Calculated properties

* ordered Sc0.25Ga0.5Al0.25N (Cmmm, orthorhombic), +2% equibiaxial strain in (010): evGW0@r2SCAN calculated band gap 1.41 eV
* InGa2 (I4/mmm), on the lattice of InSn2: DFT-HSE06 calculated band gap 0.00 eV
* RuAl2 (Fddd), +0.75% uniaxial strain along [010]: evGW0@r2SCAN calculated band gap 1.08 eV [experimental value: unstrained RuAl2 (Fddd): band gap = 0.3 eV (polycrystal, 95% dense, Arrhenius fit of resistivity above 500 K)]
* FSSc (P4/nmm, tetragonal): PBE0+SOC calculated band gap 2.31 eV
* Li2Ge (Cmcm): DFT-HSE06 calculated band gap 0.00 eV
* Nb5Ni (Cmmm), -1% biaxial strain in the (001) plane: DFT-HSE06 calculated band gap 0.00 eV
* Ag2HgSSnTe3 (Cm, monoclinic): DFT-HSE06 calculated band gap 0.42 eV
* CsCl-type iron monosilicide, under 3 GPa: HSE03 calculated band gap 0.00 eV [experimental value: FeSi (cubic, P213) at ambient pressure: band gap = 0.06 eV (approximate, below 100 K; gap closes at higher temperature)]
* KScSe2 (R3m, rhombohedral): HISS calculated band gap 2.97 eV
* BiInSb2S6 (Cm), at 8 GPa: HSE06+D3(BJ) calculated band gap 0.93 eV
* rock salt cadmium monosulfide: evGW@r2SCAN calculated band gap 1.37 eV [experimental value: CdS (phase not stated): band gap = 2.42 eV (direct, bulk)]
* O12SbY6 (R-3, rhombohedral): DFT-HSE06 calculated band gap 0.00 eV
* Ca2Ta2O7 (C2/m): DFT-HSE06 calculated band gap 6.23 eV
* ordered CuIn0.5Ga0.5TeSe (P1, triclinic): DFT-r2SCAN calculated band gap 0.43 eV
* AlGaMgO4 (Imma, orthorhombic), keeping the MgInAlO4 lattice: DD-r2SCANH calculated band gap 6.42 eV
* NbWZr (Imma, orthorhombic), keeping the NbVW lattice: r2SCAN+SOC calculated band gap 0.00 eV
* Li2ThSnSe4 (P2/m), -3% biaxial strain in the (001) plane, other dimensions held: DFT-HSE06 calculated band gap 0.94 eV
* AlBeInSe2Te2 (C2, monoclinic): DFT-HSE06 calculated band gap 1.56 eV
* AgPPb (R3m, rhombohedral): r2SCANh calculated band gap 0.94 eV
* C4Si3Ti (P3m1, trigonal), +0.8% axial strain in the [0001] direction: AM05 calculated band gap 0.90 eV
* Ca2Pd3Si (R-3m, rhombohedral): DFT-r2SCAN calculated band gap 0.00 eV
* ordered NbW0.5Mo0.5 (P4/mmm, tetragonal): OFR2 calculated band gap 0.00 eV
* ordered RbSrAs0.5Sb0.5 (P4mm, tetragonal): DFT-PBEsol calculated band gap 0.98 eV
* ordered Sr0.5Ca0.5I2 (P2/m, monoclinic): rev-vdW-DF2 calculated band gap 3.41 eV